{"compound": "orthorhombic InGa4P3Sb2", "space_group": "Imm2", "system": "-0.8% uniaxial deformation along [001]", "method": "r2SCAN meta-GGA", "volume [Å^3/atom]": 24.5}
{"compound": "trigonal Zr2PdCu3Al2", "space_group": "P3m1", "method": "HSE06 hybrid DFT", "volume [Å^3/atom]": 15.9}
{"compound": "monoclinic Pb3Sn2CdTe6", "space_group": "C2/m", "system": "at 1.5 GPa", "method": "r2SCAN meta-GGA", "volume [Å^3/atom]": 31.8}
{"compound": "hexagonal Pt3Ge", "space_group": "P6_3/mmc", "method": "r2SCAN+rVV10", "volume [Å^3/atom]": 15.1}
{"compound": "trigonal Ta3W2Mo4", "space_group": "P-3m1", "method": "DFT (PBEsol)", "volume [Å^3/atom]": 16.1}
{"compound": "orthorhombic VCoGe", "space_group": "Pnma", "system": "(100)-plane biaxial strain: -1%", "method": "PET-OMAD-S (machine-learned potential)", "volume [Å^3/atom]": 12.3}
{"compound": "GdTiO3", "space_group": "P63/mmc", "method": "r2SCAN meta-GGA", "volume [Å^3/atom]": 13.1}
{"compound": "1T-NbSe2", "space_group": "P-3m1", "system": "-1.2% uniaxial deformation along [11-20]", "method": "HSE06+D3(BJ)", "volume [Å^3/atom]": 19.8, "experimental value": "unstrained NbSe2 (P-6m2): volume 21.56 Å³/atom (diffraction)"}
{"compound": "BeAs2", "space_group": "P21/c", "system": "at 5 GPa", "method": "DFT (PBEsol)", "volume [Å^3/atom]": 17.9}
{"compound": "orthorhombic SrYMg4Pt2", "space_group": "Amm2", "method": "r2SCAN meta-GGA", "volume [Å^3/atom]": 23.0}
{"compound": "trigonal Cd3Zn5S6Te2", "space_group": "P3m1", "system": "(0001)-plane biaxial strain: +0.8%", "method": "r2SCAN meta-GGA", "volume [Å^3/atom]": 24.2}
{"compound": "tetragonal FeRu2Rh", "space_group": "I-4m2", "method": "SevenNet-l3i5 (machine-learned potential)", "remark": "not the ground state", "volume [Å^3/atom]": 13.4}